Calculations on Ti2NbVN4 [Pmmm] (-3% (001) biaxial strain) with MS2 yield a D(E) averaged from about 0.2 eV below to about 0.2 eV above EF of 0.539 states/eV per atom.
With RPBE, we obtain for thallium tetrafluoroaluminate [P4/mmm] (uniaxial [001] strain of +1.5%) a strain energy Es of 0.642 meV atom⁻¹ and a uniaxial tensile stress (negative in compression) of 0.900 GPa.
Calculations on WTaSe2Te2 [P-6m2] (uniaxial [1-100] strain of +1.6%) with rev-vdW-DF2 yield a D(E) averaged from about 0.2 eV below to about 0.2 eV above EF of 0.549 states/eV per atom, a strain energy Es of 2.299 meV atom⁻¹ and a uniaxial tensile stress (negative in compression) of 2.070 GPa.
With DFT (PBE), we obtain for HfSiCSn [P3m1] an E_f of 0.51 eV atom⁻¹.
With DFT (LDA), we obtain for TiNbCl6 [Fm-3m] (1 GPa) a D(E) averaged from about 0.2 eV below to about 0.2 eV above EF of 0.541 states/eV per atom.
Calculations on ordered In0.25Ga0.75Te0.375Se0.625 [P3m1] (2 GPa) with vdW-DF-cx yield a me* of 0.06 m0.
Calculations on Ta2NbAl9 [Fmmm] with WC (remark: doubtful: it includes the strain energy of another functional's geometry) yield an E_f of -0.36 eV atom⁻¹.
Calculations on L10 NiFe [P4/mmm] (+1% uniaxial strain along [001]) with DFT (r2SCAN) yield a calculated Eg of 0.00 eV.
With MACE-MPA-0 (machine-learned potential), we obtain for Ba2RuPbO6 [P4/mmm] (remark: without LO-TO splitting) a highest phonon wavenumber at q = 0 (without LO–TO splitting) of 619 cm⁻¹.
With non-SCC DFTB (tight binding), we obtain for 24R-carborundum a V/N of 10.5 A^3/atom. In experiments on it, the volume is 10.37 Å³/atom (24-layer polytype, diffraction).
Calculations on ordered Ge0.125Si0.875 [Pmm2] (1 GPa) with Tersoff (force field) yield a V/N of 20.1 A^3/atom.
With DFT (LDA), we obtain for Ga2MnSi [Fm-3m] (keeping the Ni2MnSi lattice) a total magnetic moment per atom of 0.00 μ_B/atom.
With PW91, we obtain for Mg2Zn [P-6m2] a D(E) averaged from about 0.2 eV below to about 0.2 eV above EF of 0.371 states/eV per atom.
Calculations on MoP [P-6m2] (at 2.5 GPa) with PET-MAD-S 1.6 (machine-learned potential) yield a V/N of 14.2 A^3/atom. In experiments on MoP (P-6m2) at ambient pressure, the volume is 14.35 Å³/atom (diffraction).
Calculations on dinickel orthosilicate spinel (FM ordering) with DFT (r2SCAN) yield a calculated Eg of 2.22 eV.
Calculations on ordered Mg0.25Cd0.125Zn0.625Se [R3m] (-2% (0001) biaxial strain) with DFT (PBEsol) yield a hole effective mass mh* harmonically averaged over directions of 0.425 m0, a strain energy Es of 6.215 meV atom⁻¹ and a mean in-plane stress (negative in compression) of -2.034 GPa.